First-principles data

DFT-PBEsol gives chromium replacing tungsten in a sheet of WMo$_2$S$_6$ (substitution level 1/4) a calculated widest gap near the Fermi level of 1.462 eV and a calculated gap between filled and empty levels of 1.462 eV.
DFT-HSE06 gives HgZnS2 in Pmc21 a calculated widest gap near the Fermi level of 1.628 eV and a calculated gap between filled and empty levels of 1.628 eV.
DFT-r2SCAN predicts that a neutral missing oxygen atom (3-fold site) in SrFeO$_2$Cl in No. 12 (simulation box of 30 atoms) (remark: not the ground state) has a calculated widest gap near the Fermi level of 0.652 eV and a calculated gap between filled and empty levels of 0.062 eV.
DFT-PBEsol gives NbOsSb in No. 216 a calculated widest gap near the Fermi level of 0.216 eV and a calculated gap between filled and empty levels of 0.216 eV.
HISS+SOC predicts that In4Ga4P3As5 in Pm has a calculated widest gap near the Fermi level of 1.470 eV and a calculated gap between filled and empty levels of 1.470 eV.
DFT-HSE06 predicts that SrLaPSe in No. 160 has a calculated widest gap near the Fermi level of 1.536 eV and a calculated gap between filled and empty levels of 1.536 eV.
DFT-HSE06 predicts that selenium replacing phosphorus in ZnGePAs in No. 24 (substitution level 1/8) has a calculated widest gap near the Fermi level of 1.017 eV and a calculated gap between filled and empty levels of 0.000 eV.
DFT-PBEsol predicts that antimony replacing sulfur (site 3 of 7) in Cd$_4$HgZn$_2$S$_7$ in No. 8 (substitution level 1/21) has a calculated widest gap near the Fermi level of 0.424 eV and a calculated gap between filled and empty levels of 0.133 eV.
r2SCAN+rVV10 gives gallium replacing silicon in Sr$_3$Fe$_3$Si$_2$NbO$_{14}$ in No. 150 (substitution level 1/6) (remark: not the ground state) a calculated widest gap near the Fermi level of 1.538 eV and a calculated gap between filled and empty levels of 0.000 eV.
GW (G0W0 from HSE06) predicts that H$_2$CdO$_2$ in No. 8 has a calculated widest gap near the Fermi level of 4.182 eV and a calculated gap between filled and empty levels of 4.182 eV. In the lab, H2CdO2 (P-3m1) shows a band gap of 4.45 eV (nanostructure, 40 nm, optical absorption).
DFT-HSE06 predicts that cobalt replacing silicon (site 2 of 2) in α-SrSiO$_3$ (substitution level 1/6) (remark: doubtful) has a calculated widest gap near the Fermi level of 2.575 eV.
DFT-HSE06 gives germanium replacing silicon (site 1 of 5) in Ti$_3$Si$_5$C$_8$ in No. 160 (x_Ge = 20%) a calculated widest gap near the Fermi level of 1.533 eV and a calculated gap between filled and empty levels of 1.533 eV.
r2SCAN+D3(BJ) predicts that boron replacing gallium in wurtzite GaAs in No. 186 (substitution level 1/18) has a calculated widest gap near the Fermi level of 0.981 eV and a calculated gap between filled and empty levels of 0.981 eV. Measurements on GaAs (phase not stated) find a band gap of 1.42 eV (approximate, undoped).
DFT-PBEsol gives magnesium replacing bismuth in Bi$_2$Si$_3$O$_9$ in No. 176 (substitution level 1/4) a calculated widest gap near the Fermi level of 3.727 eV and a calculated gap between filled and empty levels of 0.000 eV.
PBE0 gives the neutral mercury self-interstitial in CdHg$_6$Te$_7$ in No. 1 (simulation box of 28 atoms) a calculated widest gap near the Fermi level of 0.798 eV and a calculated gap between filled and empty levels of 0.798 eV.
HSEsol predicts that a neutral missing arsenic atom in BaScAsO$_5$ in No. 15 (simulation box of 32 atoms) has a calculated widest gap near the Fermi level of 3.457 eV, a calculated gap between filled and empty levels of 1.261 eV, a net spin moment of the cell of 1 μB and a largest spin moment on one atom of 0.440 μB.